TaWO5(ClO2) in P-1, no. 2 was studied in r2SCAN+rVV10 (remark: without LO-TO splitting), where its top zone-centre optical mode equals 993 cm^-1.

TlBO2 in P21 was studied in r2SCAN+rVV10 (remark: without LO-TO splitting), where its top zone-centre optical mode equals 1416 cm^-1.

Within DFT (r2SCAN), rubidium silicate in Cmcm, no. 63 (remark: without LO-TO splitting) is found to have a top zone-centre optical mode of 1017 cm^-1.

Li2AlCl5 in P-1, no. 2 was studied in r2SCAN+rVV10 (remark: without LO-TO splitting), where its top zone-centre optical mode equals 503 cm^-1.

NaTiO(AsO4) in Cc, no. 9 was studied in DFT (r2SCAN) (remark: without LO-TO splitting), where its top zone-centre optical mode equals 949 cm^-1.

Within DFT (r2SCAN), hexagonal gallium monosulfide (remark: without LO-TO splitting) is found to have a top zone-centre optical mode of 362 cm^-1. When GaS (P63/mmc) is measured, the highest zone-centre phonon is 359 cm⁻¹ (layered hexagonal, Raman spectroscopy).

K2SnAs2O6 in R-3m was studied in hybrid DFT (HSE06) (remark: without LO-TO splitting), where its top zone-centre optical mode equals 783 cm^-1.

Within DFT (r2SCAN), Tl2AgCuS2 in P21/m, no. 11 (remark: without LO-TO splitting) is found to have a top zone-centre optical mode of 318 cm^-1.

K2AgBiCl6 in R3, no. 146 was studied in r2SCAN+rVV10 (remark: without LO-TO splitting), where its top zone-centre optical mode equals 272 cm^-1.

Within DFT (r2SCAN), KScMo2O8 in P-3m1 (remark: without LO-TO splitting) is found to have a top zone-centre optical mode of 986 cm^-1.

Zr(CN2)2 in Pbcn, no. 60 was studied in r2SCAN+D4 (remark: without LO-TO splitting), where its top zone-centre optical mode equals 2299 cm^-1.

Within r2SCAN+rVV10, HfSeS2 in P21/m, no. 11 (remark: without LO-TO splitting) is found to have a top zone-centre optical mode of 525 cm^-1.